Computed values

According to revTPSS, MgGaInO4 (R3m, no. 160) (under biaxial strain of +0.8% in the (0001) plane) (remark: doubtful) has a hole conductivity effective mass (directional harmonic mean) of 2.863 mₑ.
At the PBEsol level, Ir7V (P-6m2, no. 187) shows a C33 of 700.7 GPa, a C44 of 125.5 GPa, a Poisson's ratio ν_H in the Hill approximation of 0.294, an isotropic aggregate V_P of 5.383 km/s, a S-wave velocity of the polycrystalline material of 2.908 km/s and a θ_D from elastic constants of 402.2 K.
According to PBEsol, SnIn2Ni4Sb (Pm, no. 6) (at the lattice parameters of Cu4In2SnSb) has an average DOS within approximately ±0.2 eV of the Fermi level of 0.599 states/eV per atom.
According to r2SCAN, FeCo (P-3m1, no. 164) has a S-wave velocity of the polycrystalline material of 3.753 km/s and a θ_D from elastic constants of 551.7 K.
At the r2SCAN level, PtZrSi (Pnma, no. 62) (+2.4% axial strain in the [100] direction) shows a ΔE vs. the undeformed cell of 6.473 meV atom⁻¹ and a longitudinal stress in uniaxial tension (+) or compression (−) of 5.142 GPa.
At the HLE17 level, MnBeSe2 (I-42d, no. 122) (remark: doubtful) shows a CBM effective mass of 3.14 mₑ.
At the r2SCAN level, Rh3Ni4 (C2/m) shows an average DOS within approximately ±0.2 eV of the Fermi level of 1.698 states/eV per atom.
When HgCu2GeS4 (I-42m) is measured, the volume is 19.84 Å³/atom (diffraction). At the MACE-MPA-0 (machine-learned potential) level, HgCu2GeS4 (Ama2, no. 40) shows an atomic volume of 20.8 Å3/atom.
At the SevenNet-l3i5+D3(BJ) (machine-learned potential) level, Sn4HfS8Se2 (C2/m, no. 12) (biaxially strained by +3% in the (001) plane, cell otherwise fixed) shows a ΔE vs. the undeformed cell of 14.41 meV atom⁻¹ and an average in-plane stress (σ_xx + σ_yy)/2 (tensile > 0) of 3.088 GPa.
According to PBEsol, TaZrK2N6 (Fm-3m, no. 225) has an E_f of 0.20 eV/atom.
According to HSE06, Li5AgS4 (C2/m) has an optical absorption threshold at 10 per micron of 1.645 eV, an optical reflectivity at a wavelength of 589 nm of 37.45 %, a refractive index at 589 nm of 2.126, an extinction coefficient k at 589 nm of 1.956, a refractive index at 193 nm of 2.050 and an extinction coefficient k at 193 nm of 0.760.
At the rev-vdW-DF2 level, ordered Hf0.75Ti0.25SSe (P-3m1, no. 164) (under biaxial strain of +1.5% in the (0001) plane) shows an atomic volume of 23.1 Å3/atom.
At the PET-MAD-S 1.6 (machine-learned potential) level, AlCu3 (P63/mmc, no. 194) (under biaxial strain of -2.25% in the (10-10) plane) shows an atomic volume of 11.7 Å3/atom.
At the PBEsol level, PdIn (Pm-3m) (+3.6% biaxial strain in the (110) plane) shows an atomic volume of 17.6 Å3/atom.
According to vdW-DF-C09, SbInPAs (R3m) (remark: doubtful: the cells may differ in a second way, such as a distortion that only some of them made, so their differences needn't come from the stated change) has an atomic volume of 29.8 Å3/atom.
Measurements on C3H5N5 (P21/c) find a volume of 9.31 Å³/atom (295 K, diffraction). At the PET-OMat-S+D3(BJ) (machine-learned potential) level, C3H5N5 (P21/c, no. 14) shows an atomic volume of 8.9 Å3/atom.
According to PET-OMat-S (machine-learned potential), Cu3AgMo2Ni2 (P4mm, no. 99) has an E_f of 0.10 eV/atom.
According to HSE06, FeCaSb2O6 (R3, no. 146) (remark: doubtful: the cell isn't fully relaxed) has a largest atomic spin magnetic moment of 3.679 μ_B.
According to mBEEF, FeCo4Pd (P6/mmm) has a magnetization M of 1.76 μB per atom.
At the r2SCAN level, In4AuIrBa2 (Amm2, no. 38) (remark: doubtful) shows a cell length c of 11.98 Å.
At the r2SCAN+D3(BJ) level, C16H10ZnN4O2 (P-1) (remark: doubtful: it relaxed to a cell whose proportions differ from the given one's by over 8%) shows a calculated min. direct gap of 2.648 eV.
According to MACE-MPA-0 (machine-learned potential), Rh2PuSi2 (I4/mmm, no. 139) (remark: not the ground state) has an atomic volume of 16.8 Å3/atom.
At the HSE06 level, Pd4Nb3Si4 (Immm, no. 71) shows an atomic volume of 15.1 Å3/atom.
According to LAK, AlGa2PAs2 (P3m1, no. 156) (at 3 GPa) has a CBM effective mass of 0.38 mₑ.
According to PBEsol, ordered FeCo2Si1.5Ge0.5 (Pmm2, no. 25) (+1% axial strain in the [001] direction) has a cell parameter a of 3.717 Å, a b of 4.819 Å, a cell length c of 6.572 Å, a mass density of 7.113 g cm⁻³, a mean nearest-neighbor separation of 2.349 Å and a minimum first-shell distance around Si of 2.300 Å.
At the HSE06 level, Zn2Pb4N2AsP (Pm, no. 6) shows an E_f of 0.20 eV/atom.
At the PET-OMat-S+D3(BJ) (machine-learned potential) level, LaGdH2I4 (C2/m) shows an E_f of -1.54 eV/atom.
At the HSE12s level, Al5W2Ti (P4/mmm, no. 123) shows a calculated band gap of 0.00 eV.
According to PBEsol, C15 Fe2Zr (at the lattice parameters of NpFe2) has a mean nearest-neighbor separation of 2.543 Å and an average nearest-neighbor distance at the 16-coordinate Zr site of 2.851 Å.
According to r2SCAN, CdV4O10 (Amm2, no. 38) (-0.75% axial strain in the [001] direction) has an atomic volume of 14.6 Å3/atom.
At the N12 level, Ge6SiC (P3m1) shows an average DOS within approximately ±0.2 eV of the Fermi level of 0.083 states/eV per atom.
At the DSH level, CdCuNaS2 (P3m1, no. 156) shows a calculated min. direct gap of 1.888 eV.